Calculated properties

## monoclinic wolframite scandium orthoniobate, substitutional Bi on the Nb site (Bi_{Nb}), 1 out of 4
mBEEF results
calculated widest band gap in the vicinity of the Fermi level: 2.837 eV
calculated energy gap between occupied and unoccupied states: 2.837 eV
experimental value: undoped ScNbO4 (monoclinic wolframite-type, P2/c): band gap = 4.8 eV (powder, UV-vis diffuse reflectance)

## ZrCu₃ (0001) surface (P6₃/mmc), thickness t = 8.4 Å
WC results
electronic density of states near the Fermi level (within about 0.2 eV): 0.770 states/eV per atom